Computed values

Formula & Space group & Case & Functional & Remark & Mean atomic volume [A^3/atom] & measured \\
\hline
MgMn2SiO6 & R3 & - & MACE-MPA-0 (machine-learned potential) & not the ground state & 10 & - \\
MgScNO & Pbcm & - & DFT (r2SCAN) & - & 12 & - \\
In$_{5}$AlP$_{5}$Sb & Pmm2 & - & GFN1-xTB (tight binding) & - & 26 & - \\
Sn$_{2}$Ta$_{2}$O$_{7}$ & C2/m & (001) biaxial strain, ε = +3% & DFT (r2SCAN) & - & 14 & unstrained Sn2Ta2O7 (Fd-3m): volume = 13.08 Å³/atom (diffraction) \\
Au2Al2SeTe3 & C2 & - & DFT (LDA) & - & 28 & - \\
TiS & P$\bar{6}$m2 & - & PET-OMAD-S (machine-learned potential) & - & 14 & TiS (R-3m): volume = 14.86 Å³/atom (diffraction) \\
VPSe & Immm & - & PET-OMat-S (machine-learned potential) & - & 15 & - \\
TiWN$_{2}$ & P3m1 & uniaxial strain ε = +1.6% along [1$\bar{1}$00] & DFT-PBEsol & - & 12 & - \\
Cu$_{2}$CdSiTe$_{3}$S & Pc & - & hybrid DFT (HSE06) & - & 26 & - \\
TaIr & Pm$\bar{3}$m & - & vdW-DF3-opt1 & - & 16 & TaIr (Pmma): volume = 15.47 Å³/atom (diffraction) \\
Zr$_{4}$PbC$_{2}$Se & P$\bar{6}$m2 & - & DFT (r2SCAN) & - & 18 & - \\
Sc3CoAg2 & Cmmm & - & DFT (LDA) & - & 17 & - \\
WSeTe & P$\bar{1}$ & C2/m site ordering & r²SCAN+D3(BJ) & - & 24 & - \\
KHgCl$_{3}$ & Pm$\bar{3}$m & - & DFT (r2SCAN) & - & 29 & - \\
TiW$_{2}$AlC$_{2}$ & P6$_{3}$/mmc & (0001) biaxial strain, ε = +1.5% & DFT (r2SCAN) & - & 12 & - \\
Ag$_{2}$AuIn$_{4}$ & C2/m & - & DFT (r2SCAN) & - & 23 & - \\